Task: estimate the DFT-PBE result for AlIrLa in Pnma.
Answer: ΔE_f -0.82 eV atom⁻¹

Q: What does VASP (PBEsol) give for CuGaSe2 with 40% CuInSe2, doped with 10^19 cm⁻³ Li, grown at 950 °C with anion share 1 and copper share 1?
A: The log10 of the compensating charge concentration in cm⁻³ is 20.2 and the supersaturation of the dopant is -0.735 eV.

Q: What does DFT-HSE06 give for NaCl-type thallous iodide?
A: The computed smallest direct gap is 2.59 eV.
As measured, TlI (Cmcm) has a band gap of 2.8 eV.

Q: What does DFT-r2SCAN give for interstitial H in Y2ZrNi2 in R-3?
A: The binding energy E_b of one inserted H atom is 1.06 eV, the ΔV on adding one H atom is -1.7 Å^3 and the total magnetic moment of the cell with one extra H atom relative to the pristine cell is 0.00 μ_B.

Task: estimate the VASP (PBE-D3) result for SiO2 with the LAU topology at 270 K and 1 bar (pure krypton gas).
Answer: diffusion barrier 6.04 RT and common logarithm of the Henry constant in mmol per gram per bar 1.41

Q: What does DFT-r2SCAN give for PON (phosphorus oxynitride) in P-4?
A: The calculated density is 2.70 g/cm³, the E_hull (compound itself excluded from the hull) is 106 meV/atom and the cohesive energy E_c is 4.85 eV atom⁻¹.

Task: estimate the r2SCAN+rVV10 result for Ca(OH)2 (hydrated lime) in P-3m1.
Answer: calculated density 2.34 g/cm³, E_hull (compound itself excluded from the hull) -40 meV/atom and cohesive energy E_c 4.57 eV atom⁻¹
Experiment gives it a density of 2.2415 g/cm³ (portlandite, 299 K, X-ray density) and a cohesive energy of 2097.9 kJ/mol (298.15 K, enthalpy of atomisation at 298 K).

Task: estimate the DFT-r2SCAN result for CuBaSb in P4/nmm.
Answer: volume per atom 28.6 Å³ per atom

Q: What does DFT-r2SCAN give for TlCu2YP2 in P-3m1?
A: The ΔE_f is -0.67 eV atom⁻¹.

Q: What does VASP (PBEsol) give for sodium-doped Cu2O with a dopant concentration of 10^18.5 cm⁻³, grown at 500 °C and anion share 0.8?
A: The log10 of the compensating charge concentration in cm⁻³ is 13.07.

Q: What does DFT-PBE give for Pt2B2N in I4/mmm?
A: The ΔE_f is -0.29 eV atom⁻¹.

Q: What does RPBE give for beta1-trinickel silicide (111)?
A: The carbon adsorption energy calculated with the RPBE functional is 2.76 eV, the oxygen adsorption energy calculated with the RPBE functional is 0.22 eV and the RPBE adsorption energy difference E_ads(C) − E_ads(O) is 2.54 eV.

Task: estimate the DFT-r2SCAN result for ErNaCl4 in P2/c.
Answer: volume per atom 26.9 Å³ per atom

Task: estimate the DFT code (r2SCAN) result for SnS, doped with 10^19.8 cm⁻³ Na, grown at 495 °C with anion share 1.
Answer: log₁₀ of the valence-band hole concentration in cm⁻³ 20.10, log10 of the compensating charge concentration in cm⁻³ 13.79, log10 dopant solubility [cm^-3] 20.47 and supersaturation of the dopant -0.212 eV

Q: What does DFT-r2SCAN give for Rh2BaB2 in Fddd?
A: The volume per atom is 16.0 Å³ per atom.
In the lab, Rh2BaB2 (I4/mmm) shows a volume of 17.24 Å³/atom (diffraction).

Q: What does our DFT code (PBEsol+U) give for a hole polaron in corundum Ga2O3 strained by +0.7% and 0%?
A: The polaron stabilization energy is 1.10 eV, the migration barrier is 0.518 eV and the vertical (optical) detrapping energy is 2.86 eV.

Task: estimate the DFT-PBE result for MgBaGe in P4/nmm.
Answer: magnetic moment per atom 0.00 μB/atom

Task: estimate the DFT-r2SCAN result for KNO2 (potassium nitrite) in Imm2.
Answer: computed bandgap energy 2.93 eV

Q: What does DFT-r2SCAN give for IrTi in P4/mmm?
A: The ΔE_f is -0.93 eV atom⁻¹.

Q: What does DFT-r2SCAN give for AlScMg2O5 in R3m?
A: The calculated density is 3.37 g/cm³, the E_hull (compound itself excluded from the hull) is 59 meV/atom and the cohesive energy E_c is 6.07 eV atom⁻¹.

Task: estimate the DFT-r2SCAN result for CH3|Si4|CH3 with 6.18×10¹² electrons per cm².
Answer: Stark shift of E_g -41 meV, gate bias 2.24 V and capacitive equivalent thickness 1.79 nm

Task: estimate the DFT-r2SCAN result for γ-gallium (130).
Answer: γ_surf 0.63 J/m2
In the lab, Ga (Cmce) shows a mean surface energy of 0.77 J/m² (293 K).

Q: What does DFT-r2SCAN give for Ni2Sc2O7 in Fd-3m?
A: The calculated density is 5.03 g/cm³, the E_hull (compound itself excluded from the hull) is -31 meV/atom and the cohesive energy E_c is 5.66 eV atom⁻¹.

Task: estimate the DFT-HSE06 result for α-AgGaO2 in R-3m.
Answer: computed bandgap energy 2.05 eV
Measurements on it find a band gap of 2.5 eV (3-layer polytype, powder, diffuse reflectance).